{"formula": "ordered Mg0.375Cd0.125Zn0.5O", "sg": "Pm, monoclinic", "case": "+2.4% (001) biaxial strain", "xc": "PBE", "theoretical smallest valence-to-conduction band gap at the same k-point [eV]": 1.271}
{"formula": "ordered Sn0.25Si0.75O2", "sg": "Immm, orthorhombic", "xc": "PBEsol", "longest Si–neighbour distance in the first coordination sphere [Å]": 1.968}
{"formula": "CrI2", "sg": "P21", "measured": "CrI2 (Cmc21): ordered moment 2.95 μB (for Cr, 8 K, time-of-flight neutron powder diffraction)", "xc": "PBE+D3(BJ)", "maximum site-projected spin moment [μB]": 3.611}
{"formula": "LiO4I", "sg": "I41/a", "measured": "LiO4I (P21/c): volume 14.40 Å³/atom (diffraction)", "xc": "PBEsol", "mean atomic volume [Å³ per atom]": 12.0}
{"formula": "gamma′-Co4N", "case": "constrained to the Mn4N lattice", "xc": "PBEsol", "magnetization M [μ_B/atom]": 1.24}
{"formula": "TaVO5", "sg": "I4mm", "case": "at 6 GPa", "xc": "PBEsol", "unit-cell parameter a [Å]": 5.071, "lattice parameter c [Å]": 8.901, "crystal density [g/cm^3]": 4.526, "mean distance to the closest neighbouring atom [Å]": 1.777, "shortest O–neighbor distance in the first coordination shell [Å]": 1.724, "longest O–neighbour distance in the first coordination sphere [Å]": 1.907}
{"formula": "B3AlN2As2", "sg": "P3m1, trigonal", "case": "constrained to the B3AlN2P2 lattice", "xc": "PBE", "density of states within about 0.2 eV of the Fermi energy [states/eV per atom]": 0.028}
{"formula": "AgCuAl4", "sg": "P4/mmm", "xc": "PBE", "crystal density [g/cm^3]": 4.312, "mean distance to the closest neighbouring atom [Å]": 2.540, "unit-cell parameter a [Å]": 4.112, "lattice parameter c [Å]": 6.363, "Ag-site bond length averaged over the 10 nearest neighbours [Å]": 2.792}
{"formula": "ordered W0.5Mo0.5O3", "sg": "P21/c, monoclinic", "xc": "PBEsol", "E_f [eV atom⁻¹]": -2.07}
{"formula": "NbW3S8", "sg": "Pmm2, orthorhombic", "case": "-1.2% [001] uniaxial strain", "xc": "PBE+D3(BJ)", "longest S–neighbour distance in the first coordination sphere [Å]": 2.441, "strain averaged over the two transverse directions [%]": 0.192}
{"formula": "Sn4C3Ge", "sg": "P3m1, trigonal", "xc": "rev-vdW-DF2", "mean atomic volume [Å³ per atom]": 19.0}
{"formula": "YAl2", "sg": "Fd-3m", "xc": "r2SCAN", "remark": "without LO-TO splitting", "maximum zone-center phonon frequency (no LO-TO splitting) [1/cm]": 392}
{"formula": "ordered HgS0.25Se0.25Te0.5", "sg": "P3m1, trigonal", "case": "+2.4% [0001] uniaxial strain, lateral dimensions fixed", "xc": "r2SCAN", "strain energy [meV atom⁻¹]": 4.221, "σ (uniaxial, tension positive) [GPa]": 1.790}
{"formula": "MgGeTi2O6", "sg": "R3", "case": "+3% biaxial strain in the (11-20) plane, other dimensions held", "xc": "SevenNet-0+D3(BJ) (machine-learned potential)", "strain energy [meV atom⁻¹]": 9.175, "mean in-plane stress σ_∥ (positive = tensile) [GPa]": 6.350}
{"formula": "MoReTe4", "sg": "P-6m2, hexagonal", "xc": "rev-vdW-DF2", "density of states within about 0.2 eV of the Fermi energy [states/eV per atom]": 0.623, "DOS spin polarization near E_F [%]": 13.70, "maximum site-projected spin moment [μB]": 0.336}
{"formula": "FeCoPt", "sg": "I4mm, tetragonal", "xc": "revTPSS", "magnetization M [μ_B/atom]": 1.65}
{"formula": "PtNi3Si4", "sg": "P21, monoclinic", "case": "+3% [001] uniaxial strain", "xc": "PBE", "longest Si–neighbour distance in the first coordination sphere [Å]": 2.860, "strain averaged over the two transverse directions [%]": -1.156}
{"formula": "ordered MoS1.5Se0.5", "sg": "P-3m1, trigonal", "case": "under +4.5% shear between [1-100] and [11-20]", "xc": "GFN1-xTB (tight binding)", "hole effective mass m_h* harmonically averaged over directions [m0]": 1.090, "strain energy [meV atom⁻¹]": 6.028, "shear stress τ [GPa]": 2.321}
{"formula": "ScNbO4", "sg": "P-4m2, tetragonal", "xc": "LDA", "crystal density [g/cm^3]": 5.514, "mean distance to the closest neighbouring atom [Å]": 1.999, "unit-cell parameter a [Å]": 3.458, "lattice parameter c [Å]": 5.085, "Sc-site bond length averaged over the 4 nearest neighbours [Å]": 2.034}
{"formula": "Ta3Li", "sg": "Pm-3n, cubic", "xc": "PET-OMat-S (machine-learned potential)", "E_f [eV atom⁻¹]": 0.36}
{"formula": "wurtzite LiCl", "measured": "LiCl (Fm-3m): highest zone-centre phonon 201 cm⁻¹ (film, far-infrared transmission)", "xc": "PBE", "remark": "without LO-TO splitting", "maximum zone-center phonon frequency (no LO-TO splitting) [1/cm]": 366}
{"formula": "Fe", "sg": "Im-3m, cubic", "measured": "volume 11.70 Å³/atom (8 K, diffraction)", "xc": "PBE", "mean atomic volume [Å³ per atom]": 11.5}
{"formula": "Li2ScInI6", "sg": "Fm-3m, cubic", "xc": "PET-OMat-S (machine-learned potential)", "mean atomic volume [Å³ per atom]": 46.6}
{"formula": "ordered ZnS0.5Se0.5", "sg": "R3m, rhombohedral", "xc": "PBEsol", "E_f [eV atom⁻¹]": -0.73}